Calculated properties

According to RPBE, Cd3BeS2Se2 [P3m1] has a calculated smallest direct gap of 1.187 eV.

At the r2SCAN level, SiGe [Pmna] (-1% biaxial strain in the (001) plane) shows a calculated smallest direct gap of 0.812 eV.

At the HSE06@PBE level, CsRbSnClI5 [Imm2] shows a calculated smallest direct gap of 1.087 eV.

According to RPBE+D3, HAsO₃ [R3̄, #148] has a calculated smallest direct gap of 2.930 eV.

According to HSE06@PBE, W₂S₃Se [P3m1, #156] (at 1.5 GPa) has a calculated smallest direct gap of 1.954 eV.

According to HSEsol, GeZr2SiO8 [Cmm2] has a calculated smallest direct gap of 4.068 eV.

At the HSE06@PBE level, AlB₇N₈ [Pmm2, #25] (at 3 GPa) shows a calculated smallest direct gap of 3.826 eV.

According to HSE06+D3(BJ), α-LiAlO2 [R-3m] has a calculated smallest direct gap of 8.119 eV.

At the r2SCANh level, ScSi2TaO8 [I-4m2] (+1.5% biaxial strain in the (110) plane) shows a calculated smallest direct gap of 5.272 eV.

According to HSE06@PBE, WHfO₅ [C2, #5] (+1.2% biaxial strain in the (100) plane) has a calculated smallest direct gap of 4.218 eV.

According to PBE+D3(BJ), BiSe₂ [C2/m, #12] (on the lattice of BiS2) has a calculated smallest direct gap of 0.546 eV.

At the r2SCAN+rVV10 level, InB₅N₃Sb₃ [C2, #5] shows a calculated smallest direct gap of 0.727 eV.

According to HSE06@PBE, GaPb₂SbO₆ [P4/mmm, #123] has a calculated smallest direct gap of 1.938 eV.

At the HSE06@PBE level, MgCd2STe2 [Imm2] (+1% biaxial strain in the (100) plane) shows a calculated smallest direct gap of 1.448 eV.

In experiments on ScNbO4 (P2/c), the band gap is 4.8 eV (monoclinic wolframite-type, powder, UV-vis diffuse reflectance). At the WC level, wolframite-type ScNbO4 [P2/c] shows a calculated smallest direct gap of 3.437 eV.

At the PBE0@PBE level, PbZnS2 [P-6m2] shows a calculated smallest direct gap of 2.544 eV.

In experiments on TiO2 (anatase, I41/amd), the smallest direct gap is 3.5 eV. At the HSEsol level, TiO₂-II [Pbcn, #60] shows a calculated smallest direct gap of 4.134 eV.

In the lab, CuInTe2 (I-42d) at ambient pressure shows a band gap of 0.95 eV. According to PBEsol0, CuAu-ordered CuInTe2 [P-4m2] (at 2 GPa) has a calculated smallest direct gap of 1.086 eV.

At the PW91 level, Ge₄SnSiN₈ [R3m, #160] shows a calculated smallest direct gap of 1.542 eV.

At the GW (G0W0 from PBE) level, PbSi₂C₃ [P3m1, #156] (at 6 GPa) shows a calculated smallest direct gap of 2.176 eV.

When HfSe2 (P-3m1) is measured, the smallest direct gap is 2.02 eV (1T, reflectivity). At the GW (G0W0 from PBE) level, 1T-HfSe₂ shows a calculated smallest direct gap of 2.143 eV.

At the PBEsol+D3 level, an ultrathin sheet of Zn₂PBr (-1.5% uniaxial strain along a shortest lattice vector) shows a calculated smallest direct gap of 0.471 eV.

According to r2SCAN, TiZrPb₂O₆ [R3m, #160] (+0.5% biaxial strain in the (0001) plane) has a calculated smallest direct gap of 3.155 eV.

In the lab, unstrained AlN (P63mc) shows a band gap of 6.28 eV. According to GW (G0W0 from PBE), wurtzite AlN [P63mc] (-0.5% biaxial strain in the (0001) plane) has a calculated smallest direct gap of 5.612 eV.